First-principles data

Compound	Symmetry	Case	Method	Result	measured
KH	No. 225	structure from r2SCAN relaxation	AFQMC	E_coh 1.88 eV per atom	cohesive energy 1.89 eV per atom
α-Zr	No. 194	-	r2SCANh	Debye temp. 318 K	Debye temperature 290 K (calorimetric, limit T to 0 K)
AlB2-type VB2	-	-	PET-OMATPES (a learned potential that was trained on r2SCAN), at its own relaxed structure and not DFT's	average volume per atom 7.8 Å³ per atom	volume 7.93 Å³/atom (295 K, diffraction)
B33 NiZr	-	-	MS2	lattice parameter a 3.272 Å; lattice constant b 9.944 Å; lattice parameter c 4.022 Å	a = 3.268, b = 9.937, c = 4.101 Å (diffraction, on the paper's own axes)
ZnEr2BaO5	No. 62	-	DFT (PBE)	static relative permittivity 22.2	static permittivity 16.3 (ceramic, at 9.9 GHz)
AuEuSb	No. 194	-	revPBE	spin magnetic moment μS on the europium atom 6.88 μ_B	-
3R-InAgO2	-	-	HSE06+D3	average volume per atom 14.4 Å³ per atom	volume 14.63 Å³/atom (diffraction)
CdGdCsSe3	No. 63	structure relaxed with r2SCAN+rVV10	LAK	calculated direct band gap 2.98 eV	band gap 2.54 eV (single crystal, (001) face)
chalcopyrite ZnGeAs2	-	-	hybrid DFT (HSE06)	average volume per atom 22.8 Å³ per atom	volume 22.40 Å³/atom (diffraction)
monoclinic ZrO2	P21/c	-	BEEF-vdW	bulk modulus 180 GPa	bulk modulus 210 GPa (ZrO2 type, 7-coordinated)
YbKSiS4	No. 4	-	optB86b-vdW	E_form -1.34 eV per atom	-
chalcopyrite InCuSe2	-	-	r2SCAN+D3	average volume per atom 24.2 Å³ per atom	volume 24.24 Å³/atom (diffraction)
PbB4O7	No. 31	-	r2SCAN+D4	lattice parameter a 10.825 Å; lattice constant b 4.448 Å; lattice parameter c 4.238 Å	a = 10.86, b = 4.463, c = 4.251 Å (293 K, diffraction, on the paper's own axes)
orthorhombic VInO4	-	-	r2SCAN+D3, Reuss's bound, as under hydrostatic pressure	bulk modulus 81 GPa	bulk modulus 69 GPa (CrVO4-type)
Bi7O5F11	No. 5	-	r2SCANh	lattice parameter a 13.537 Å; lattice constant b 5.528 Å; lattice parameter c 9.154 Å; unit cell parameter beta 95.79 deg	a = 13.524, b = 5.529, c = 9.189 Å (293 K, powder X-ray diffraction, on the paper's own axes)
α-CaF2	-	-	PET-MAD (a learned potential that was trained on r2SCAN), at its own relaxed structure and not DFT's	average volume per atom 13.5 Å³ per atom	volume 13.50 Å³/atom (100 K, diffraction)